Crystal; Symmetry; System; observed; Functional; Remark; Result
tetragonal Mo1 Se4 Sn1; I-4, No. 82; -; -; PBEsol; without LO-TO splitting; ω_max(Γ) 320 cm^-1
zinc oxide (ZnO); -; under biaxial strain of +2.4% in the (0001) plane; unstrained ZnO (P63mc): volume 11.90 Å³/atom (293 K, diffraction); Tersoff (force field); -; cell volume per atom 12.1 A^3/atom
cadmium thiogallate (CdGa2S4); -; at p = 6 GPa; CdGa2S4 (thiogallate, I-4) at ambient pressure: smallest direct gap 3.25 eV (300 K, forbidden transition, optical); HSE03; -; theoretical lowest direct band-gap energy E_dir 3.338 eV
NbZrN2; P4/nmm; on the lattice of HfZrN2; -; r2SCAN; -; near-Fermi-level density of states (DOS, window half-width ≈ 0.2 eV) 0.365 states/eV per atom
PtGa; P213; -; -; PBEsol; -; bulk modulus K 196 GPa
cubic Pd1 Pt3; Pm-3m, No. 221; -; -; r2SCAN; doubtful; near-Fermi-level density of states (DOS, window half-width ≈ 0.4 eV) 1.423 states/eV per atom
rutile SnO2; P42/mnm; at 1.5 GPa; "SnO2 (rutile, P42/mnm) at ambient pressure: a = 4.736, c = 3.185 Å; SnO2 (tetragonal, P42/mnm) at ambient pressure: density 6.85 g/cm³ (298 K)"; PBEsol; -; "cell parameter a 4.760 Å; unit cell dimension c 3.217 Å; crystallographic density Dx 6.868 g/cm^3; mean nearest-neighbor separation 2.062 Å; shortest O–neighbor distance in the first coordination shell 2.062 Å; maximum distance from O to its first-shell neighbors 2.070 Å"
B1 yttrium nitride; -; -; volume 14.50 Å³/atom (diffraction); PBE; -; cell volume per atom 14.7 A^3/atom